Computed values

At the SevenNet-l3i5 (machine-learned potential) level, trigonal InCdCrBr6 (indium cadmium chromium bromide) (P312) shows an elastic constant C44 of 7.31 GPa, a Poisson's ratio (Hill average) of 0.294, a longitudinal speed of sound in a polycrystal of 2.427 km/s, a transverse speed of sound in a polycrystal of 1.310 km/s and an elastic Debye temperature of 135.8 K. At the HSEsol level, ErTiSi (P4/nmm) (+1.6% biaxial strain in the (110) plane) shows a density of states within about 0.2 eV of the Fermi level of 0.444 states/eV per atom, a spin polarisation near the Fermi level of 47.79 % and a largest spin moment on one atom of 3.117 μB. Measurements on ErTiSi (P4/nmm) find an ordered moment of 8.4 μB (for Er, give or take 0.5, at 2 K, by neutron diffraction, on a powder). At the HSE06 level, Y6Ag4AlGa (C2/m) (+0.8% biaxial strain in the (010) plane) shows a volume of 24.2 Å³/atom. At the SevenNet-l3i5 (machine-learned potential) level, rhombohedral GdAgAl4Ge2 (gadolinium silver aluminum germanide) (R-3m) shows a bulk modulus of 83 GPa. At the PET-OMat-S (machine-learned potential) level, Lu3InC (Pm-3m) (+0.8% biaxial strain in the (110) plane) shows a volume of 22.1 Å³/atom. At the v2-sregTM level, triclinic MgGaF5 (magnesium gallium fluoride) (P-1) shows a mean electron mass of 0.61 m_e. According to PBEsol, orthorhombic Ta-Ti-Co compound TaTiCo6 (Pmm2) (+2% biaxial strain in the (001) plane) has a lattice constant a of 4.138 Å, a lattice constant b of 5.133 Å, a lattice constant c of 4.425 Å, a density of 10.29 g/cm³, a mean distance to the nearest neighbour of 2.451 Å and a shortest distance from Ti to its first shell of neighbours of 2.494 Å. According to PET-OMat-S (machine-learned potential), Mn2NiZnC (P4/mmm) has a bulk modulus of 159 GPa.